Computed values

CsPbBr2Cl (#123), under biaxial strain of +1% in the (110) plane | PBE | volume: 42 Å3/atom
ordered Sb2S1.5Se1.5 (#6) | PET-MAD-S 1.6+D3(BJ) (machine-learned potential) | bulk modulus B: 24 GPa
NbReS2Te2 (Pmn21), +1.2% biaxial strain in the (001) plane | rev-vdW-DF2 | density of electronic states g(E) within roughly 0.4 eV on either side of the Fermi level: 0.417 states/eV per atom | elastic strain energy: 3.514 meV/atom | ⟨σ∥⟩ (tension positive): 1.976 GPa
Sc4Y3N7 (#12) | r2SCAN+D3(BJ) | computed E_gap: 0.4 eV
Sc3Ga2Al3N8 (#156) | PBE | volume: 12 Å3/atom
HfZr2TiO8 (#121), ε_[100] = -1.5%, uniaxial | r2SCAN | effective mass of electrons: 3.01 m_0
Hf3ZrO8 (Amm2), +1% uniaxial strain along [001] | PET-OMAD-S (machine-learned potential) | volume: 11 Å3/atom
CrSBr, sheet, -1.2% uniaxial strain in its plane, at right angles to a shortest lattice vector | PBEsol+U | electron affinity (EA): 5.9 eV
Cu2O (Pn-3m) | r2SCAN+D4 | effective mass of electrons: 0.90 m_0; vs lab value: electron mass 0.98 m_e (cuprite, cyclotron resonance)
2H-SnS2, under biaxial strain of +1.6% in the (0001) plane | PBE+D3(BJ) | volume: 23 Å3/atom
SbNbH8 (#65) | PBE (remark: doubtful: it includes the strain energy of another functional's geometry) | formation energy: 0.4 eV per atom
Pb4ZnS2Te3 (Cm) | SCAN | computed E_gap: 0.9 eV
GdZnTl (#194), (0001) biaxial strain, ε∥ = +1.6%, ε⊥ = 0 | PBEsol (remark: doubtful) | density of electronic states g(E) within roughly 0.2 eV on either side of the Fermi level: 0.625 states/eV per atom | spin polarization near the Fermi level: -34.42 % | elastic strain energy: 5.935 meV/atom
Ca2Cu6P5 (I4/mmm), -1% biaxial strain in the (001) plane | PET-OMat-S (machine-learned potential) | elastic strain energy: 1.292 meV/atom | ⟨σ∥⟩ (tension positive): -1.399 GPa
Pb4HfO6 (R-3c) | PBE0@PBE | computed minimum direct band gap: 3.269 eV
TiSiO4 (#164) | MACE-MPA-0 (machine-learned potential) (remark: without LO-TO splitting) | ω_max(Γ): 1086 cm-1
Ga4TeSe2S (#160), ε_[11-20] = -2.25%, uniaxial | PET-MAD-S 1.6+D3(BJ) (machine-learned potential) | volume: 25 Å3/atom
ordered In0.5Ga0.5Se (#160) | GW (G₀W₀@PBE) | computed E_gap: 1.1 eV
SbO2 (#141) | r2SCAN | formation energy: -1.3 eV per atom; vs lab value: Sb2O4 (orthorhombic, Pna21): formation enthalpy -214 kcal/mol, or -1.55 eV/atom (298 K)
stishovite (SiO2) (P42/mnm) | PBEsol (remark: doubtful) | energy relative to the P6322 phase: 38.18 meV/atom
AlBNAs (P-6m2) | PBE+D3(BJ) | frequency of the lowest Γ-point optical mode (negative values denote imaginary frequencies): -130.2 cm-1
CaSO4 (#63) | PBEsol | volume: 14 Å3/atom; vs lab value: volume 12.73 Å³/atom (diffraction)
SrHgPI (Pmm2) | PBE | computed E_gap: 1.0 eV
Li2FeGe2O6 (#43) | PBE+U | a-axis length: 7.638 Å | lattice parameter b: 19.70 Å | c-axis length: 7.554 Å